First-principles data

r2SCAN+U gives monoclinic AlMnCaO₄ in Pc a net magnetization of 0.00 μB/atom.
r²SCAN predicts that Y6Al3O in Cmc21 has a ΔEf of -0.86 eV atom⁻¹.
GGA-PBEsol predicts that monoclinic InTiRh₂ in C2/m has a bulk elastic modulus of 192 GPa.
r2SCAN+rVV10 gives Ba2NbO4 in I4/mmm a bulk elastic modulus of 128 GPa.
an estimate of Ce³⁺'s light (PBEsol ΔSCF and a learned potential's force constants) gives tetragonal AlSr₂Si₂O₆N in P-42₁m an estimated Stokes shift for trivalent cerium of 0.11 eV and an estimated spectral width of each of the two luminescence bands of trivalent cerium at room temperature of 139 meV.
r²SCAN gives the (110) surface of Li3MgCd2Te3Br3 in Pmn21 an E_surf of 0.28 J/m^2.
r²SCAN predicts that monoclinic Au₂Pt₈PdNb₄ in Cm has a bulk elastic modulus of 236 GPa.
r²SCAN gives rhombohedral Ti₈ScNi₄Mg₃O₂₄ in R-3 a largest local moment of 1.57 Bohr magnetons, a magnetisation μ0M of 0.20 T, a magnitude of the spin polarization at the Fermi level of 100 % and a FM stabilisation energy against the most favourable competing order of 6 meV per magnetic atom.
r2SCAN+rVV10 gives monoclinic ordered MgHf₀.₂₅Ti₀.₇₅N₂ in C2/m a mean atomic volume of 10.1 A^3/atom.
r2SCAN+rVV10 gives tetragonal ThPS (001) in P4/nmm a vacuum work function of 3.80 eV.
r²SCAN gives double perovskite MgLa₂GeO₆ a mean atomic volume of 11.7 A^3/atom.
r2SCAN+rVV10 predicts that the (-212) surface of ZnIn10Al8SiP20 in P1 (another cut) has an E_surf of 0.99 J/m^2.
r²SCAN gives monoclinic OsNbTi₄ (201) in C2/m a vacuum work function of 3.75 eV.
r2SCAN+D4 gives rhombohedral Pt₁₃Te₁₅ in R3m a ΔEf of -0.35 eV atom⁻¹.
r2SCAN+rVV10 predicts that orthorhombic SnSr₃S (201) in Pnma (remark: may be polar) has an E_surf of 0.70 J/m^2.
r²SCAN predicts that orthorhombic Sc₂Ca₂O₅ in Cmcm has a ΔEf of -3.56 eV atom⁻¹.
r²SCAN gives cubic Co₃Bi₃O₁₁ in Pn-3 a bulk elastic modulus of 178 GPa.
r²SCAN predicts that tetragonal NiPrSb₂ in P4/nmm (remark: 4f moments left out) has a net magnetization of 0.00 μB/atom.
r²SCAN predicts that GeO2 in Ia-3 has a mean atomic volume of 13.2 A^3/atom. Experimentally, GeO2 (P42/mnm) has a volume of 9.23 Å³/atom (diffraction).
r²SCAN gives triclinic Mo₃Hf₅O₁₉ in P-1 a modulus of rigidity of 63 GPa and a modulus of elasticity of 160 GPa.
HSE predicts that rhombohedral PrTlTe₂ in R-3m (remark: 4f levels left out) has a calculated direct gap Eg^dir of 1.83 eV and a calculated energy gap including spin-orbit interaction of 0.87 eV.
r²SCAN gives orthorhombic ZrSc₂O in Cmmm a density of 4.65 g cm⁻³, an E_compound − E_competing phases of 40 meV per atom, a cohesive energy (E_coh) of 5.72 eV atom⁻¹ and a Fermi-level density of states of 0.89 per eV per atom.
r2SCAN+rVV10 predicts that full-Heusler Fe2NbGa in Fm-3m has a ΔEf of -0.15 eV atom⁻¹.
r²SCAN gives Ag2Te4O11 in Pmmn a mean atomic volume of 14.3 A^3/atom.
r²SCAN gives a He interstitial in tetragonal RuSc₂ in I4/mmm an Eb of one added He atom of -1.53 eV, an effective volume of one added helium atom of 5.9 Å³ and a total magnetic moment of the cell with one extra He atom relative to the pristine cell of 0.00 Bohr magnetons.
r²SCAN gives hexagonal Re₃TaN₆ in P6₃/mcm a bulk elastic modulus of 263 GPa.
HSE predicts that orthorhombic Be₂PCl in Pna2₁ has a calculated energy band gap of 4.10 eV.
r²SCAN predicts that the (11-21) surface of CaCu5-type YCu5 in P6/mmm has a vacuum work function of 3.93 eV.
r²SCAN predicts that tetragonal Pt₃IrSi₂ (001) in P-4m2 has an E_surf of 2.08 J/m^2.
r²SCAN gives trigonal Al₂Zr₄SrC₃ (0001) in P-3m1 a vacuum work function of 2.89 eV.
r²SCAN predicts that Sr3Ta2O7 in Cmcm has a density of 7.32 g cm⁻³, an E_compound − E_competing phases of 78 meV per atom, a cohesive energy (E_coh) of 6.53 eV atom⁻¹ and a Fermi-level density of states of 0.20 per eV per atom.
r2SCAN+rVV10 predicts that hexagonal WKO₃ (10-12) in P6₃/mmc has an E_surf of 1.29 J/m^2.